Calculated properties

Compound & Symmetry & System & experimental value & Theory & Remark & Result \\
\hline
Al$_3$PAs$_2$ & Imm2 & -0.5% [010] uniaxial strain & - & DFT (PBEsol) & - & reciprocal of the direction-averaged inverse hole effective mass 0.272 mₑ; strain energy 0.206 meV/atom; stress along the uniaxial loading direction (positive for tension) -0.563 GPa \\
Na$_2$CaOF$_2$ & P4/mmm & +1% [001] uniaxial strain & - & PET-MAD-S 1.6+D3(BJ) (machine-learned potential) & - & average volume per atom 16 Å^3/atom \\
tetragonal BaTiO$_3$ & - & -3.6% isotropic strain within the (001) plane & unstrained BaTiO3 (tetragonal, P4mm): smallest direct gap = 3.13 eV (single crystal, 298 K, from k^2 extrapolation, optical absorption edge) & WC & - & computed direct gap E$_g$,dir 2.663 eV \\
SnS$_2$ & Fd-3m & -0.5% isotropic strain within the (001) plane & unstrained SnS2 (P-3m1): electronic permittivity = 5.7 (along c, infrared reflectivity) & DFT (PBE) & doubtful & relative permittivity ε$_r$ (electronic contribution, averaged over directions) 7.026 \\
Hf$_3$TaS$_6$Se$_2$ & - & 2D slab & - & PBE+rVV10L & - & work function φ 5.2 eV \\
CSi$_5$ & Imm2 & - & - & r2SCAN meta-GGA & doubtful: it includes the strain energy of another functional's geometry & formation energy per atom 0.1 eV per atom \\
VSi & Amm2 & +1% [001] uniaxial strain & - & DFT (PBEsol) & - & average volume per atom 13 Å^3/atom \\
Na3LiZn2S4 & Imm2 & +2.4% uniaxial strain along [100] & - & DFT (PBEsol) & - & strain energy 2.631 meV/atom; stress along the uniaxial loading direction (positive for tension) 1.844 GPa \\
ordered MoS$_{0.5}$Se$_{1.5}$ & - & 2D slab, biaxial in-plane strain ε = -0.75% & - & DFT (PBE) & doubtful & E$_{vac}$ − E$_{VBM}$ 5.6 eV \\
SnPbHf$_2$O$_6$ & Amm2 & +2% isotropic strain within the (010) plane & - & RPBE & - & computed band gap E$_g$ 2.5 eV \\
ordered In$_{0.25}$Ga$_{0.75}$As & Cc & - & - & DFT (PBE) & doubtful: it includes the strain energy of another functional's geometry & energy relative to the Cm ordering with 42% unlike pairs -2.263 meV/atom \\
YAlO$_3$ & R-3c & -2% isotropic strain within the (0001) plane & unstrained YAlO3 (P63/mmc): volume = 12.34 Å³/atom (diffraction) & PET-MAD-S 1.6 (machine-learned potential) & - & average volume per atom 10 Å^3/atom \\